Computed values

| Compound | Symmetry | System | Theory | Remark | Result | observed |
|---|---|---|---|---|---|---|
| tetragonal MnCdTe2 | I-42d, no. 122 | - | DFT (PBE) | - | V/N 33.6 Å³/atom | - |
| tetragonal Al2AsBi | P-4m2, no. 115 | in the Al2AsSb lattice | SevenNet-0+D3(BJ) (machine-learned potential) | - | B0 70 GPa | - |
| orthorhombic ZrSi4CGe4 | Imm2, no. 44 | - | DFT (PBE) | - | formation energy from the elements 0.13 eV atom⁻¹ | - |
| monoclinic InScY2N4 | P2/m, no. 10 | - | DFT (LDA) | - | formation energy from the elements -1.82 eV atom⁻¹ | - |
| orthorhombic TiSnBa2O6 | Amm2, no. 38 | - | rigid-ion Morse (force field) | doubtful | V/N 13.4 Å³/atom | - |
| CdCl2 | P42/mnm | - | WC | - | computed smallest direct gap 2.460 eV | CdCl2 (R-3m): band gap = 6.4 eV (single crystal, near-normal-incidence reflectance) |
| Hf2Zr2SnO10 | R-3m | - | MACE-MPA-0 (machine-learned potential) | - | formation energy from the elements -3.16 eV atom⁻¹ | - |
| trigonal ZnCdAsI | P3m1, no. 156 | - | PET-MAD-S 1.6+D3(BJ) (machine-learned potential) | - | G_Hill 16.20 GPa; Young's modulus (Voigt–Reuss–Hill average) 41.87 GPa; elastic stiffness constant C11 76.97 GPa; elastic stiffness constant C12 30.02 GPa; elastic stiffness constant C13 11.16 GPa; elastic stiffness constant C33 53.85 GPa | - |